Relaxed structures from a DFT study of interstitial K in BeO (P63mc)

They can include metastable forms and reference structures, such as a clean host or a free molecule. Learned potentials proposed many of the starting structures, and made any amorphous part.

A periodic cell (Be52KO52, charge -2, net moment 1 μB), relaxed in r2SCAN with forces of up to 0.17 eV/Å left:
105
Lattice="6.7271 6.991 0 -2.6908 9.3213 0 4.0363 2.3303 8.741" pbc="T T T"
Be 1.318 3.863 0.05
Be 2.672 6.196 0.023
Be 5.357 6.235 0.048
Be -1.395 8.567 0.043
Be 1.294 8.582 0.018
Be 3.963 8.551 0.038
Be -0.03 10.878 0.024
Be 2.638 10.902 0.032
Be 1.316 13.207 0.038
Be 3.975 13.214 0.049
O 6.799 8.475 1.523
O 5.415 10.982 1.538
O 2.646 6.165 1.617
O 1.256 8.579 1.62
O 2.508 10.982 1.564
O 1.321 3.85 1.655
O 3.986 3.932 1.661
O -0.023 6.221 1.656
O 5.348 6.236 1.668
O -1.399 8.53 1.669
O 3.91 8.496 1.651
O -0.045 10.88 1.663
O 3.984 13.23 1.678
Be 2.537 7.707 2.126
Be 2.669 3.111 2.205
Be 1.292 5.386 2.181
Be 4.003 5.482 2.186
Be -0.052 7.75 2.187
Be 5.41 7.942 2.213
Be 6.651 9.995 2.156
Be -1.337 10.07 2.192
Be 1.348 10.124 2.157
Be 2.642 12.421 2.203
Be 5.345 12.441 2.181
Be 3.977 14.776 2.211
Be 4.475 9.992 2.402
O 2.147 7.458 3.616
O 3.775 10.709 3.618
Be 5.753 9.303 3.723
O -0.14 7.686 3.85
O 7.2 9.728 3.801
O 1.34 10.064 3.836
O 2.79 3.104 3.865
O 1.249 5.268 3.852
O 3.979 5.547 3.857
O 5.771 7.667 3.85
O 5.358 12.468 3.857
O 2.579 12.62 3.872
O 4.005 14.735 3.861
O 5.569 16.925 3.864
Be 2.53 6.153 4.333
Be 1.176 8.468 4.315
Be 2.537 11.051 4.336
Be 1.401 3.785 4.395
Be 3.997 3.994 4.394
Be 5.402 6.228 4.39
K 3.728 8.625 4.411
Be 0.058 10.85 4.369
Be 5.053 10.992 4.426
Be 6.688 13.143 4.372
Be 3.988 13.226 4.365
Be 5.354 15.443 4.392
Be 7.07 8.312 4.538
O 3.989 3.92 6.049
O 2.641 6.239 6.022
O 5.353 6.231 6.047
O 1.326 8.539 6.007
O 9.408 8.543 6.039
O 2.647 10.887 6.028
O 8.041 10.862 6.046
O 3.999 13.222 6.03
O 6.699 13.2 6.037
O 6.762 8.501 6.114
O 5.297 10.918 6.099
O 5.354 15.522 6.053
O 4.037 8.55 6.549
Be 2.654 3.11 6.582
Be 3.997 5.47 6.563
Be 8.096 7.745 6.636
Be 1.33 10.095 6.567
Be 6.67 10.098 6.553
Be 2.658 12.442 6.555
Be 8.03 12.421 6.575
Be 5.34 12.453 6.586
Be 4.002 14.76 6.584
Be 6.708 14.751 6.57
Be 2.65 7.772 6.674
Be 5.38 7.759 6.682
Be 3.997 10.126 6.695
O 6.7 5.431 8.221
O 4.001 5.451 8.185
O 8.074 7.767 8.239
O 6.663 10.092 8.211
O 9.371 10.104 8.211
O 2.67 12.432 8.179
O 8.023 12.423 8.208
O 5.337 12.451 8.2
O 6.689 14.787 8.194
O 8.04 17.1 8.221
O 5.405 7.719 8.303
O 2.583 7.769 8.269
O 3.979 10.166 8.306
Be 4.019 3.881 8.694
Be 4.002 8.545 8.704
Be 9.361 13.219 8.735

A periodic cell (Be52KO52, charge -3), relaxed in r2SCAN with forces of up to 0.26 eV/Å left:
105
Lattice="6.7271 6.991 0 -2.6908 9.3213 0 4.0363 2.3303 8.741" pbc="T T T"
Be -0.037 6.281 0.025
Be -1.367 8.55 0.02
Be 1.305 8.582 0.025
Be -0.031 10.864 0.033
Be 2.655 10.871 0.03
Be 4.005 13.246 0.013
Be -0.033 1.533 0.05
Be 3.995 8.53 0.061
O 1.308 13.036 1.434
O 5.417 6.122 1.522
O 2.505 6.191 1.496
O 1.31 3.852 1.595
O -0.102 6.276 1.614
O 1.172 8.648 1.572
O 4.067 8.581 1.629
O 5.357 10.901 1.645
O 3.976 13.214 1.639
O -1.404 8.543 1.664
O 6.683 8.499 1.695
O -0.068 10.886 1.657
O 2.658 10.872 1.654
Be 3.876 5.25 1.869
Be 2.629 3.116 2.138
Be 1.207 5.399 2.094
Be 6.664 10.059 2.148
Be 2.645 12.429 2.135
Be -0.011 7.812 2.15
Be -1.408 10.108 2.194
Be 1.298 10.098 2.176
Be 4.023 10.106 2.171
Be 5.321 12.434 2.152
Be 3.992 14.76 2.179
Be 5.151 7.568 2.333
Be 3.115 7.518 2.416
Be 4.07 5.997 3.414
O 0.84 5.21 3.596
O 2.63 8.398 3.656
O 2.612 3.189 3.806
O 0.003 7.802 3.825
O 6.657 10.051 3.842
O 4.056 10.236 3.838
O 1.245 10.289 3.838
O 2.625 12.493 3.77
O 5.214 12.494 3.828
Be 3.992 4.146 3.885
O 8.076 7.803 3.869
O 4.054 14.827 3.865
O 5.469 7.827 4.016
Be 1.234 3.888 4.3
Be 4.021 8.665 4.341
Be 1.31 8.764 4.296
Be 5.361 10.933 4.345
Be 2.652 10.97 4.338
Be 6.556 13.183 4.283
Be 6.751 8.595 4.414
Be -0.04 11.004 4.378
Be 3.918 13.263 4.371
Be 5.414 15.572 4.361
K 2.254 6.465 4.568
O 4.333 5.421 4.749
Be 5.602 6.345 4.693
O 1.366 8.572 5.996
O 4.02 8.571 6.037
O 9.389 8.571 6.028
O 2.687 10.895 6
O 5.375 10.921 6.015
O 8.063 10.941 6.008
O 4.002 13.236 6.026
O 6.729 13.214 5.988
O 5.434 15.548 6.019
O 6.761 8.632 6.069
O 4.014 3.786 6.298
O 5.604 6.369 6.26
Be 4.088 5.378 6.435
Be 1.339 10.137 6.528
Be 4.019 10.136 6.538
Be 5.356 12.462 6.547
Be 6.77 14.767 6.514
Be 2.682 3.134 6.602
Be 8.07 7.795 6.554
Be 5.397 7.862 6.619
Be 6.73 10.168 6.563
Be 2.647 12.431 6.612
Be 4.096 14.762 6.616
O 2.709 6.235 6.664
Be 2.712 7.833 6.702
Be 8.052 12.416 6.704
O 6.753 14.748 8.147
O 6.734 5.395 8.198
O 5.306 7.809 8.215
O 8.031 7.751 8.177
O 4.01 10.132 8.172
O 6.684 10.132 8.19
O 9.341 10.085 8.241
O 5.356 12.465 8.182
O 8.055 17.107 8.159
O 4.093 5.38 8.326
O 2.661 7.893 8.295
O 2.699 12.396 8.268
O 7.969 12.388 8.295
Be 9.437 13.196 8.545
Be 5.376 15.476 8.629
Be 5.362 6.192 8.721
Be 6.636 8.585 8.693
Be 9.401 8.551 8.7

A periodic cell (Be52KO52, charge +1), relaxed in r2SCAN with forces of up to 0.20 eV/Å left:
105
Lattice="6.7271 6.991 0 -2.6908 9.3213 0 4.0363 2.3303 8.741" pbc="T T T"
Be 1.384 3.856 0.013
Be 0.035 6.197 0.02
Be 2.707 6.21 0.016
Be 5.413 6.216 0.044
Be 1.345 8.545 0.02
Be 4.029 8.534 0.047
Be 2.728 10.864 0.029
Be 5.426 10.852 0.026
Be 1.388 13.21 0.02
Be 4.063 13.162 0.052
Be -0.033 1.568 0.206
Be -1.325 8.47 0.201
O -1.344 10.077 0.248
Be 0.089 10.905 0.232
O 1.375 3.863 1.667
O 4.079 3.899 1.687
O 0.049 6.184 1.659
O 2.713 6.209 1.659
O 5.415 6.222 1.668
O 1.351 8.53 1.672
O 4.027 8.523 1.676
O 2.736 10.858 1.693
O 5.417 10.87 1.656
O 4.046 13.166 1.691
O -1.318 8.386 1.794
O 6.624 8.603 1.808
O 0.133 10.928 1.814
Be -1.359 10.064 2.002
Be 2.725 3.141 2.208
Be 1.38 5.418 2.197
Be 4.068 5.469 2.169
Be 2.695 7.756 2.204
Be 1.404 10.063 2.212
Be 4.097 10.072 2.172
Be 2.717 12.408 2.21
Be 5.427 12.408 2.186
Be 4.04 14.722 2.236
Be 0.036 7.71 2.254
Be 5.363 7.762 2.261
Be 6.739 10.118 2.255
O 2.705 3.099 3.846
O 4.061 5.484 3.815
O 8.053 7.745 3.816
O 1.356 10.068 3.848
O 4.11 10.052 3.82
O 5.45 12.392 3.803
O 4.033 14.773 3.831
O 1.399 5.419 3.853
O 0.037 7.738 3.89
O 5.388 7.746 3.894
O 2.708 7.768 3.863
O 6.758 10.105 3.892
O 2.681 12.39 3.946
Be -0.067 10.817 4.134
Be 4.003 4.005 4.253
Be 2.795 10.74 4.254
Be 1.347 3.888 4.411
Be 2.712 6.226 4.387
Be 5.421 6.208 4.394
Be 1.364 8.5 4.414
Be 4.07 8.507 4.401
Be 6.742 8.534 4.375
Be 5.418 10.876 4.383
Be 6.78 13.184 4.4
Be 4.189 13.259 4.361
Be 5.407 15.536 4.371
Be 1.413 11.668 5.503
O 4.585 13.495 5.824
O 3.815 3.877 5.88
O 2.586 10.64 5.879
O 2.755 6.2 6.045
O 5.44 6.156 6.047
O 4.075 8.511 6.05
O 6.756 8.553 6.046
O 0.109 10.934 6.024
O 5.348 10.902 6.04
O 5.507 15.667 6.042
O 1.381 8.466 6.062
O 8.024 10.876 6.064
O 6.897 13.188 6.051
Be 5.553 12.487 6.538
Be 4.215 14.845 6.529
Be 4.06 5.431 6.559
Be 2.738 7.726 6.593
Be 5.424 7.738 6.574
Be 8.108 7.817 6.577
Be 4.044 10.046 6.557
Be 6.69 10.101 6.582
Be 8.144 12.427 6.602
Be 6.77 14.732 6.576
Be 1.372 9.906 6.662
Be 9.291 10.181 6.658
K 3.034 12.587 6.91
O 4.084 5.374 8.212
O 6.778 5.408 8.235
O 2.727 7.744 8.238
O 5.412 7.743 8.217
O 8.113 7.786 8.223
O 4.021 10.111 8.21
O 6.722 10.095 8.227
O 9.444 10.103 8.248
O 5.391 12.441 8.24
O 8.112 12.41 8.248
O 6.755 14.743 8.239
O 8.109 17.071 8.254

A periodic cell (Be52KO52, charge -3), relaxed in r2SCAN with forces of up to 0.24 eV/Å left:
105
Lattice="6.7271 6.991 0 -2.6908 9.3213 0 4.0363 2.3303 8.741" pbc="T T T"
Be -0.038 1.505 0.01
Be 2.654 6.239 0.015
Be 5.322 6.232 0.009
Be 1.304 8.567 0.006
Be 4.008 8.581 0.006
Be 5.582 10.902 0.055
Be 0.146 5.724 0.248
O 1.233 3.022 1.395
O 3.516 13.488 1.442
O 0.355 6.647 1.511
O 3.824 3.86 1.633
Be 0.365 4.257 1.598
O 5.489 10.399 1.615
O 5.214 6.236 1.67
O 2.705 6.254 1.683
O 6.626 8.192 1.683
O -1.393 8.484 1.652
O 3.978 8.52 1.682
O 1.432 8.683 1.688
O 0.067 10.716 1.655
O 2.745 10.954 1.666
Be 2.598 2.957 2.112
Be 2.541 12.513 2.133
Be 3.881 14.825 2.139
Be 3.926 5.412 2.187
Be 5.246 7.687 2.217
Be 2.664 7.796 2.191
Be 0.055 7.933 2.162
Be -1.351 9.996 2.162
Be 4.053 10.047 2.186
Be 1.418 10.144 2.201
K 5.268 12.564 2.235
Be 1.3 5.727 2.331
Be 6.639 9.603 2.284
Be 1.173 4.105 3.647
O 2.595 3.134 3.751
O 8.041 7.768 3.827
O 2.657 12.476 3.816
O 3.994 14.755 3.827
O 3.976 5.451 3.851
O -0.034 7.84 3.864
O 2.673 7.838 3.866
O 5.322 7.766 3.875
O 6.651 10.014 3.872
O 4.026 10.145 3.855
O 1.332 10.164 3.859
O 1.333 5.677 4.006
Be 3.933 3.89 4.338
Be 5.333 6.208 4.371
Be 6.71 8.528 4.425
Be 1.319 8.604 4.394
Be 4 8.593 4.41
Be -0.066 10.936 4.357
Be 2.678 10.928 4.374
O 5.375 12.454 4.387
Be 5.343 15.549 4.367
Be 2.677 6.303 4.458
Be 5.385 10.872 4.508
Be 3.985 13.224 4.497
Be 6.714 13.288 4.554
O 3.97 3.865 5.962
O 5.346 6.226 5.986
O 1.313 8.601 6.033
O 4.001 8.583 6.036
O 6.729 8.554 6.014
O 9.368 8.575 5.997
O 2.662 10.92 6.002
O 5.338 15.559 6.006
O 2.69 6.282 6.066
O 5.376 10.828 6.114
O 3.93 13.253 6.108
O 8.033 10.924 6.162
O 6.751 13.289 6.153
Be 3.989 5.418 6.491
Be 5.369 7.806 6.523
Be 9.328 10.145 6.55
Be 1.313 10.163 6.535
Be 5.369 12.446 6.535
Be 2.666 7.822 6.631
Be 8.042 7.788 6.562
Be 4.019 10.131 6.632
Be 6.744 10.131 6.603
Be 2.623 12.45 6.59
Be 8.071 12.44 6.627
Be 3.987 14.789 6.581
Be 6.691 14.807 6.588
O 3.982 5.297 8.037
O 5.483 7.795 8.063
O 6.707 5.443 8.165
O 2.592 7.836 8.243
O 8.051 7.779 8.201
O 9.366 10.088 8.218
O 4.006 10.273 8.165
O 2.647 12.44 8.222
O 5.387 12.47 8.208
O 6.644 14.796 8.177
O 8.024 17.17 8.15
O 6.706 10.112 8.256
O 8.061 12.459 8.259
Be 5.213 6.17 8.674
Be 2.688 10.862 8.723
Be 4.018 13.203 8.732
Be 6.736 13.241 8.721
Be 5.297 15.548 8.728
Be 7.946 15.626 8.689

A periodic cell (Be52KO52, charge -2, net moment 1 μB), relaxed in r2SCAN with forces of up to 0.26 eV/Å left:
105
Lattice="6.7271 6.991 0 -2.6908 9.3213 0 4.0363 2.3303 8.741" pbc="T T T"
Be 4.007 8.582 0.013
Be 5.538 10.926 0.021
Be 1.253 13.21 0.002
Be 0.107 5.785 0.2
O 3.476 13.507 1.411
Be 0.16 4.321 1.523
O 0.374 6.708 1.457
O 1.246 3.274 1.603
O -1.403 8.505 1.648
O 3.829 3.866 1.66
O 2.7 6.233 1.665
O 5.221 6.277 1.658
O 6.656 8.284 1.667
O 3.982 8.539 1.669
O 1.441 8.718 1.672
O 5.476 10.474 1.65
O 0.029 10.775 1.659
O 2.738 10.96 1.652
Be 0.063 7.971 2.146
Be 2.546 12.513 2.133
Be 3.864 14.844 2.123
Be 2.616 2.99 2.194
Be 3.944 5.42 2.187
Be 5.269 7.729 2.201
Be 2.663 7.8 2.174
Be -1.355 10.017 2.161
Be 4.045 10.072 2.19
Be 1.403 10.17 2.191
K 5.267 12.703 2.231
Be 1.274 5.754 2.25
Be 6.683 9.675 2.334
O 2.64 3.101 3.844
O 3.992 5.436 3.848
O -0.028 7.795 3.842
O 2.663 7.795 3.846
O 8.047 7.753 3.828
O 2.675 12.464 3.818
O 3.996 14.745 3.814
O 1.327 5.508 3.914
O 5.339 7.768 3.858
O 6.694 10.036 3.908
O 1.341 10.141 3.852
O 4.026 10.12 3.853
Be 1.302 3.913 4.366
Be 3.992 3.877 4.355
Be 5.342 6.203 4.366
Be 2.667 6.251 4.405
Be 6.71 8.506 4.424
Be 1.319 8.575 4.375
Be 3.999 8.567 4.396
Be -0.034 10.879 4.372
Be 2.686 10.912 4.371
O 5.368 12.425 4.376
Be 5.344 15.524 4.36
Be 5.369 10.859 4.498
Be 3.993 13.213 4.499
Be 6.722 13.232 4.511
O 3.988 3.863 5.981
O 2.677 6.25 6.031
O 5.347 6.218 5.986
O 6.732 8.54 6.014
O 1.305 8.587 6.009
O 3.996 8.563 6.02
O 9.372 8.553 6.004
O 2.666 10.91 5.995
O 8.043 10.902 6.034
O 5.335 15.541 6.003
O 5.378 10.812 6.111
O 3.942 13.246 6.111
O 6.765 13.261 6.117
Be 2.644 3.117 6.549
Be 4.001 5.418 6.502
Be 5.362 7.79 6.515
Be 1.323 10.145 6.528
Be 5.365 12.434 6.532
Be 2.651 7.814 6.594
Be 8.045 7.763 6.567
Be 4.01 10.115 6.617
Be 6.712 10.092 6.602
Be 2.64 12.438 6.595
Be 8.075 12.459 6.615
Be 3.983 14.781 6.591
Be 6.686 14.79 6.567
O 3.995 5.31 8.067
O 5.476 7.79 8.063
O 3.998 10.259 8.149
O 8.022 17.177 8.137
O 6.674 5.449 8.196
O 2.552 7.838 8.2
O 8.052 7.772 8.206
O 6.719 10.115 8.232
O 9.358 10.101 8.191
O 2.644 12.44 8.223
O 8.067 12.447 8.23
O 5.378 12.472 8.203
O 6.626 14.782 8.159
Be 3.991 3.839 8.737
Be 5.227 6.22 8.696
Be 6.695 8.563 8.739
Be 9.36 8.564 8.74
Be 2.683 10.863 8.715
Be 5.332 10.897 8.735
Be 4.011 13.21 8.733
Be 6.726 13.239 8.712
Be 7.918 15.631 8.663

A periodic cell (Be52KO52, charge -5), relaxed in r2SCAN with forces of up to 0.25 eV/Å left:
105
Lattice="6.7271 6.991 0 -2.6908 9.3213 0 4.0363 2.3303 8.741" pbc="T T T"
Be -0.056 6.281 0.033
Be -0.057 10.86 0.042
Be -0.062 1.529 0.069
Be -1.415 8.545 0.082
Be 3.994 8.525 0.082
Be 1.29 8.583 0.051
Be 2.649 10.88 0.056
Be 3.977 13.278 0.063
O 5.258 6.075 1.213
O 1.243 13.015 1.394
O 2.472 6.204 1.453
O 1.294 3.866 1.593
O -0.128 6.28 1.623
O 4.064 8.566 1.632
O 1.127 8.659 1.583
O 6.663 8.491 1.72
O -1.459 8.551 1.694
O -0.094 10.887 1.67
O 2.636 10.874 1.669
O 5.331 10.907 1.664
O 3.928 13.225 1.671
Be 3.9 5.289 1.795
Be 2.61 3.118 2.118
Be 1.203 5.424 2.083
Be 6.648 10.063 2.138
Be -0.079 7.83 2.157
Be -1.45 10.067 2.214
Be 1.28 10.101 2.174
Be 4.007 10.079 2.184
Be 2.611 12.486 2.164
Be 5.275 12.46 2.17
Be 3.199 7.424 2.42
Be 5.223 7.439 2.449
Be 3.508 14.83 2.364
Be 4.372 5.934 3.3
O 0.892 5.252 3.592
O 2.688 8.363 3.642
O 2.648 3.205 3.783
Be 4.08 4.162 3.832
O 0.073 7.802 3.832
O 6.699 10.098 3.836
O 1.258 10.266 3.842
O 2.659 12.449 3.814
O 5.259 12.454 3.847
O 8.075 7.806 3.898
O 4.048 10.257 3.855
O 5.424 8.039 4.14
O 4.282 14.704 4.115
Be 1.27 3.922 4.276
Be 1.36 8.726 4.269
Be 5.378 10.927 4.346
Be 6.59 13.195 4.282
Be 5.68 6.324 4.41
Be 4.033 8.714 4.375
Be 6.752 8.65 4.439
Be -0.028 11.009 4.361
Be 2.664 10.963 4.351
Be 3.974 13.222 4.433
Be 5.495 15.552 4.417
K 2.369 6.43 4.561
O 4.332 5.372 4.737
O 1.385 8.558 5.988
O 9.404 8.586 6.011
O 2.692 10.891 6.01
O 5.383 10.911 6.03
O 8.078 10.963 5.988
O 6.741 13.217 6.004
O 3.987 8.595 6.081
O 6.778 8.665 6.078
O 4.015 13.183 6.088
O 5.489 15.563 6.064
O 5.601 6.375 6.215
O 4.044 3.79 6.326
Be 4.139 5.392 6.307
Be 8.059 7.795 6.515
Be 1.357 10.123 6.506
Be 6.791 14.771 6.537
Be 2.697 3.169 6.575
Be 5.386 7.848 6.566
Be 4.013 10.137 6.572
Be 6.743 10.181 6.571
Be 2.656 12.421 6.643
Be 5.368 12.453 6.573
Be 4.082 14.77 6.565
O 2.733 6.237 6.686
Be 2.707 7.834 6.725
Be 8.072 12.431 6.705
O 7.958 7.731 8.087
O 8.06 17.098 8.104
O 6.699 5.378 8.174
O 5.274 7.805 8.194
O 3.995 10.139 8.198
O 6.671 10.145 8.189
O 9.319 10.119 8.181
O 5.352 12.466 8.204
O 6.745 14.751 8.163
O 2.631 7.899 8.319
O 2.677 12.383 8.294
O 7.957 12.396 8.297
O 4.067 5.375 8.388
Be 9.35 8.546 8.507
Be 9.43 13.195 8.551
Be 5.338 15.474 8.597
Be 5.34 6.19 8.706
Be 6.612 8.582 8.659

A periodic cell (Be52KO52, charge -4, net moment 1 μB), relaxed in r2SCAN with forces of up to 0.30 eV/Å left:
105
Lattice="6.7271 6.991 0 -2.6908 9.3213 0 4.0363 2.3303 8.741" pbc="T T T"
Be 1.306 3.888 0.015
Be 5.324 6.206 0.045
Be 2.663 6.253 0.03
Be 1.291 13.211 0.043
Be 3.94 8.527 0.081
Be -1.422 8.573 0.085
Be 1.319 8.564 0.053
Be -0.057 10.881 0.057
Be 2.637 10.892 0.08
Be 3.959 13.218 0.062
O 6.764 8.497 1.446
O 5.347 11.01 1.476
O 1.333 3.908 1.592
O 5.323 6.066 1.589
O -0.039 6.236 1.647
O 2.648 6.174 1.649
O 2.522 10.975 1.625
O 3.957 3.888 1.663
O -1.417 8.543 1.704
O 3.984 8.549 1.733
O 1.253 8.593 1.679
O -0.065 10.872 1.686
O 3.989 13.21 1.68
Be 6.689 10.026 2.046
Be 2.636 3.094 2.247
Be 1.291 5.415 2.161
Be 4.006 5.453 2.169
Be 2.592 7.745 2.156
Be -0.056 7.766 2.211
Be 1.341 10.129 2.2
Be 2.632 12.428 2.211
Be 5.34 12.438 2.19
Be 3.948 14.779 2.216
Be -1.391 10.124 2.265
Be 5.491 8.244 2.37
Be 4.562 10.05 2.488
O 7.526 9.534 3.468
O 5.873 7.404 3.624
O 2.262 7.532 3.675
O 1.283 5.298 3.814
Be 6.106 9.857 3.786
O 3.881 10.592 3.786
O 2.872 3.117 3.888
O 3.992 5.503 3.853
O -0.077 7.666 3.868
O 1.355 10.071 3.865
O 2.617 12.564 3.881
O 5.322 12.566 3.865
O 4.037 14.645 3.886
O 5.605 16.826 3.932
Be 1.33 3.767 4.308
Be 5.436 6.136 4.328
Be 2.554 6.162 4.327
Be 1.238 8.482 4.335
Be 4.031 3.968 4.413
Be 6.934 8.252 4.382
K 4.069 8.442 4.428
Be 0.035 10.846 4.385
Be 2.58 10.993 4.37
Be 6.698 13.127 4.369
Be 3.985 13.202 4.4
Be 5.379 15.382 4.42
Be 5.136 11.136 4.55
Be 6.462 10.094 5.794
O 2.618 6.23 6.02
O 5.327 6.241 6.03
O 1.297 8.539 6.027
O 9.38 8.535 6.049
O 8.005 10.834 5.977
O 3.975 3.915 6.068
O 6.717 8.436 6.063
O 2.595 10.894 6.065
O 3.96 13.23 6.071
O 6.677 13.184 6.053
O 5.342 15.481 6.082
O 5.166 10.991 6.213
Be 3.974 5.472 6.543
Be 8.042 7.748 6.603
O 3.987 8.586 6.56
Be 1.293 10.098 6.581
Be 9.309 10.087 6.564
Be 2.628 12.438 6.578
Be 7.988 12.364 6.561
Be 6.691 14.736 6.589
Be 3.973 14.765 6.588
Be 2.62 7.784 6.655
Be 5.363 7.789 6.691
Be 3.934 10.149 6.741
Be 5.308 12.477 6.663
O 6.674 5.431 8.223
O 3.98 5.463 8.162
O 8.032 7.751 8.215
O 9.339 10.09 8.191
O 2.656 12.427 8.192
O 7.994 12.406 8.198
O 6.674 14.776 8.22
O 8.031 17.092 8.218
O 5.386 7.748 8.296
O 2.555 7.776 8.25
O 5.323 12.477 8.265
O 6.657 10.106 8.383
O 3.954 10.178 8.357
Be 3.975 3.866 8.654
Be 3.977 8.561 8.697
Be 9.316 13.223 8.694

A periodic cell (Be112KO112, charge +1), relaxed in r2SCAN:
225
Lattice="-1.3454 11.6517 -4.3705 -9.4179 6.991 4.3705 9.4179 -2.3303 8.741" pbc="T T T"
O -1.376 8.557 -2.704
O -2.705 10.892 -2.716
O -0.01 10.897 -2.713
O -4.072 13.249 -2.732
Be -1.355 10.116 -2.179
Be -2.699 12.448 -2.188
Be -0.048 7.777 -2.115
O 0.022 3.098 -0.536
O -1.344 5.443 -0.53
O -2.694 7.796 -0.539
O -0.025 7.766 -0.491
O -4.048 10.117 -0.536
O -1.354 10.119 -0.534
O 1.344 10.132 -0.488
O -5.427 12.467 -0.546
O -2.713 12.45 -0.539
Be 0.011 1.554 0.006
Be -1.306 3.891 -0.001
Be -2.669 6.249 -0.002
Be -0.001 6.216 0.029
Be 1.354 8.54 -0.015
Be -4.037 8.559 0.002
Be -1.353 8.564 0.01
Be -5.389 10.881 0.007
Be -2.705 10.894 -0.007
Be -0.012 10.891 -0.003
Be -4.054 13.233 0.002
Be -9.418 17.866 0.01
Be -6.739 13.155 0.202
O -6.747 14.751 0.234
Be -8.124 15.558 0.202
O -3.517 4.188 1.41
O -5.365 6.168 1.64
O 4.036 8.544 1.649
O 1.351 8.552 1.649
O -2.707 10.888 1.644
O -0.016 10.888 1.644
O -1.358 13.212 1.646
O 0.004 1.556 1.656
O -1.18 3.902 1.653
O 1.4 3.88 1.666
O 0.032 6.236 1.669
O 2.697 6.221 1.66
O -2.598 6.353 1.653
O -6.723 8.53 1.655
O -4.039 8.551 1.655
O -1.332 8.59 1.655
O -8.081 10.847 1.667
O -5.378 10.86 1.654
O 2.694 10.891 1.68
O -9.412 13.212 1.673
O -4.054 13.213 1.662
O -6.734 13.067 1.802
O -8.197 15.607 1.804
O -5.271 15.604 1.813
Be -2.53 3.197 2.131
Be -3.883 5.535 2.133
Be -1.372 10.113 2.149
Be 1.333 10.094 2.129
Be 4.063 10.088 2.145
Be -0.019 12.438 2.133
Be -6.739 14.755 2.051
Be 1.344 0.787 2.188
Be 0.075 3.108 2.198
Be 2.716 3.103 2.195
Be 1.365 5.442 2.188
Be 4.025 5.44 2.19
Be -1.296 5.469 2.183
Be -5.376 7.757 2.187
Be -2.664 7.832 2.198
Be 0.007 7.784 2.178
Be 2.692 7.77 2.176
Be -6.722 10.087 2.198
Be -4.047 10.096 2.187
Be -2.708 12.436 2.179
Be -8.096 17.127 2.25
Be -8.092 12.387 2.259
Be -5.37 12.392 2.251
Be -3.997 14.758 2.253
O 1.342 0.791 3.844
O 4.038 0.788 3.846
O -2.706 3.137 3.84
O 0.012 3.11 3.847
O 2.7 3.108 3.845
O 5.394 3.111 3.84
O -6.719 5.387 3.828
O -4.022 5.413 3.843
O -1.341 5.442 3.84
O 1.35 5.441 3.842
O 4.034 5.443 3.839
O -5.379 7.745 3.837
O -8.063 7.758 3.84
O -0.009 7.77 3.838
O 2.686 7.775 3.841
O 5.384 7.764 3.84
O -6.717 10.088 3.844
O -4.044 10.091 3.843
O -1.391 10.084 3.817
O 1.303 10.094 3.787
O 4.076 10.073 3.798
O -2.7 12.424 3.838
O -0.029 12.409 3.788
O -6.731 14.759 3.839
O -2.693 7.775 3.851
O -8.09 12.413 3.884
O -5.367 12.412 3.881
O -4.015 14.747 3.882
Be -0.091 10.832 4.186
Be 2.748 10.772 4.21
Be 4.038 -0.757 4.392
Be -0.01 1.566 4.365
Be 2.694 1.562 4.367
Be 5.384 1.56 4.373
Be -1.333 3.891 4.378
Be 1.351 3.89 4.369
Be 4.042 3.893 4.361
Be -5.369 6.193 4.377
Be -2.683 6.219 4.381
Be 0 6.208 4.37
Be 2.691 6.211 4.37
Be 5.374 6.215 4.377
Be -6.72 8.536 4.376
Be -4.041 8.538 4.378
Be -1.357 8.529 4.372
Be 1.331 8.514 4.363
Be 4.046 8.522 4.363
Be 6.723 8.553 4.378
Be -8.058 10.865 4.392
Be -5.382 10.866 4.392
Be -2.723 10.876 4.369
Be -6.729 13.217 4.367
Be -4.043 13.201 4.398
Be -1.385 13.214 4.366
Be -5.395 15.528 4.357
Be -2.692 15.541 4.389
Be -3.968 3.927 4.604
Be 1.371 11.67 5.546
O 2.542 10.656 5.856
O 1.081 13.191 5.861
O 6.741 -0.774 6.011
O 2.693 1.562 6.035
O 5.38 1.558 6.029
O -1.327 3.881 6.033
O 1.347 3.889 6.017
O 4.039 3.898 6
O 6.74 3.894 6.008
O -5.383 6.206 6.037
O -2.68 6.238 6.036
O -0.01 6.197 6.023
O 2.692 6.204 6.024
O 5.374 6.22 6.023
O -6.719 8.541 6.027
O -4.036 8.546 6.029
O 1.312 8.46 6.029
O 4.033 8.535 6.021
O -1.338 8.56 6.024
O -5.366 10.87 6.038
O -2.683 10.876 6.024
O 0.054 10.912 5.987
O -4.055 13.204 6.04
O -1.439 13.224 6.031
O -2.699 15.549 6.036
Be 6.749 0.777 6.528
Be 2.697 3.142 6.516
Be 5.388 3.134 6.524
Be 4.036 10.064 6.537
Be 4.042 0.789 6.553
Be 0.006 3.113 6.553
Be 8.075 3.113 6.564
Be -1.349 5.43 6.563
Be 1.341 5.436 6.556
Be 4.038 5.441 6.555
Be 6.714 5.447 6.562
Be -4.018 5.478 6.625
Be -0.027 7.72 6.567
Be 2.695 7.728 6.563
Be -5.382 7.765 6.56
Be -2.693 7.777 6.563
Be 5.383 7.767 6.559
Be 1.343 9.893 6.644
Be -4.037 10.093 6.565
Be -1.378 10.084 6.562
Be -2.747 12.43 6.574
Be -0.181 12.534 6.645
Be -4.046 14.761 6.558
Be -1.378 14.788 6.569
K 3.009 12.609 6.897
O 6.778 0.758 8.14
O 5.386 3.168 8.138
O 8.083 -1.554 8.214
O 0.006 3.106 8.215
O 2.688 3.16 8.168
O -1.346 5.435 8.212
O 1.339 5.448 8.209
O 4.036 5.452 8.209
O -2.684 7.782 8.211
O -0.005 7.764 8.212
O 2.685 7.77 8.213
O -1.326 10.113 8.191
O 1.35 10.092 8.234
O -2.696 12.431 8.216
O -0.005 12.441 8.235
O -1.347 14.76 8.217
O 4.013 0.771 8.279
O -4.037 5.467 8.254
Be 2.628 1.663 8.588
Be 6.749 -0.761 8.719
Be 5.522 1.639 8.683
Be 1.331 3.911 8.737
Be 4.058 3.902 8.719
Be -2.682 6.223 8.747
Be -0.007 6.212 8.749
Be 2.692 6.213 8.748
Be -1.339 8.55 8.744
Be -2.686 10.883 8.744
Be 1.339 8.514 8.78
Be 0.001 10.879 8.778
Be -1.376 13.22 8.781
O 1.334 3.892 10.395
O -0.001 6.211 10.397
O -1.334 8.557 10.38
Be 2.66 3.13 10.912
Be -1.343 5.445 10.933
Be 1.344 5.447 10.934
Be -0.001 7.758 10.935
